[DFT-PBE] FeBr2 [P-3m1]: lattice constant a = 3.732 Å, lattice constant c = 7.245 Å [experiment: a = 3.748 Å (C6)]
[DFT-HSE06] rutile MnF2 [P42/mnm], on the r2SCAN+rVV10 structure (remark: on the structure from r²SCAN+rVV10): electronic permittivity = 2.30 [experiment: electronic permittivity = 2.25 (rutile, single crystal, along c, infrared reflectivity)]
[revPBE+D3] Heusler Ni2VSn [Fm-3m]: energy of formation = -0.2 eV per atom
[DFT-HSE06] Cs3Bi2Br9 perovskite: volume = 41 Å³ per atom [experiment: volume = 38.79 Å³/atom (diffraction)]
[optB88-vdW] SiS2-type BeBr2: lattice constant a = 5.484 Å, lattice constant b = 10.370 Å, lattice constant c = 5.559 Å [experiment: a = 5.569, b = 10.405, c = 5.543 Å (diffraction, on the paper's own axes)]
[PBE+D3] rock-salt CoO [Fm-3m] (remark: D3 may have made this false; in its own antiferromagnetic order): net moment = 0.0 μB per atom
[HSE06+D3] ZrGeTe4 [Cmc2_1]: lattice constant a = 3.932 Å, lattice constant b = 15.402 Å, lattice constant c = 10.802 Å [experiment: a = 3.986, b = 15.95, c = 11.021 Å (orthorhombic layered, single crystal XRD, on the paper's own axes)]
[PBE0] dimorphite (As4S3) [Pnma] (remark: it relaxed far from the starting structure): volume = 34 Å³ per atom [experiment: volume = 26.08 Å³/atom (diffraction)]
[LAK] Zr2SnC MAX phase [P6_3/mmc]: bulk modulus = 129 GPa
[DFT-HSE06] LaAgSb2 [P4/nmm]: energy of formation = -0.9 eV per atom
[r2SCAN+rVV10] KSb5S8 [Pc]: energy of formation = -0.5 eV per atom
[optB88-vdW] scheelite HfGeO4: elastic constant C33 = 325 GPa, elastic constant C44 = 78.8 GPa, elastic constant C66 = 102 GPa
[r2SCAN+rVV10] CdCl2-type CoCl2 [R-3m] (remark: in its own antiferromagnetic order): net moment = 0.0 μB per atom
[mBJ] rock-salt PbSe [Fm-3m], on the r2SCAN+rVV10 structure: theoretical least direct gap = 0.86 eV [experiment: smallest direct gap = 0.29 eV (rocksalt, 300 K)]
[DFT-HSE06] rocksalt CaO (remark: of the electrons alone, at long wavelengths): refractive index = 1.83, birefringence = 0.000 [experiment: refractive index = 1.837 (cubic, 293 K)]
[revPBE] Li2Pt3B [P4_332]: volume = 14 Å³ per atom [experiment: volume = 12.84 Å³/atom (diffraction)]